crystal & space group & system & experimental value & method & remark & result \\
\hline
wolframite InTaO4 & P2/c & (001) surface, 10.4 Å film & - & HSE06@PBE & - & calculated smallest direct gap 4.502 eV \\
rhombohedral ordered GaTe0.5Se0.5 & #160 & atomically thin sheet, 1-layer & - & PBE+D3 & doubtful & electron affinity 3.58 eV \\
tetragonal ScSi2NbO8 & #119 & point defect Ga_Si (site 2 of 2), 1 out of 6 & - & optB88-vdW & doubtful: the moment doesn't fit the electron count, so bands are partly filled on this k-mesh & net spin moment of the cell 0.594 μB; largest spin moment on one atom 0.043 μB \\
orthorhombic hafnium zirconium niobium nitride HfZrNbN3 (010) surface & #44 & thickness t = 8.9 Å & - & DFT-LDA & - & work function 2.64 eV \\
2H epsilon-GaSe & - & atomically thin sheet, 3L & GaSe (P-6m2): ionisation energy = 5.4 eV (ultraviolet photoemission in ultrahigh vacuum) & DFT-LDA & - & ionization energy 5.52 eV \\
SeS2 & C2 & - & - & PBE+D4 & doubtful: the cell and its end members may not have kept one structure & energy of mixing from S and Se in the P3121 structure 27.45 meV/atom \\
GaTeCl & - & point defect Si_Ga in a sheet, 1 out of 12 & - & HSE06@PBE & doubtful & electron affinity 4.48 eV \\
InSb-I (110) surface & - & thickness t = 9.2 Å & - & PET-MAD-S 1.6+D3(BJ) (machine-learned potential) & - & surface energy 0.57 J/m² \\
cubic potassium fluoride KF (110) surface & #225 & thickness t = 3.8 Å & - & PBE+D3(BJ) & - & electron affinity 1.00 eV \\
baddeleyite-type TaNO & - & - & smallest direct gap = 2.67 eV (powder, optical) & PBE0@PBE & - & calculated smallest direct gap 4.197 eV \\
rhombohedral ordered GeSe0.25S0.75 & #160 & - & - & rev-vdW-DF2 & - & bulk modulus 42 GPa \\
cubic calcium chloride CaCl2 & #225 & - & CaCl2 (Pnnm): band gap = 10.5 eV (single crystal, XPS and quantum yield) & HSEsol & - & calculated smallest direct gap 6.174 eV \\
gadolinium oxide Gd2O3 & - & (0001) slab, ~12 Å thick & - & r²SCAN+D3(BJ)-ATM & - & electron affinity 1.93 eV \\
rhombohedral intermetallic CoRu (11-20) surface & #166 & thickness t = 5.2 Å & - & r2SCAN meta-GGA & - & magnetic moment 1.01 μB per atom \\
trigonal SnSSe & #156 & neutral point defect V_Se (site 2 of 2), 24 atoms per supercell & - & PBE+D3(BJ) & - & mean outward shift of the defect site's first shell of neighbours 0.000 Å; largest shift of a host atom 0.625 Å \\
Sn4As3 & R-3m & neutral As vacancy (site 1 of 2), 28-atom cell, Sn-rich & - & PET-MAD-S 1.6 (machine-learned potential) & - & formation energy 1.30 eV \\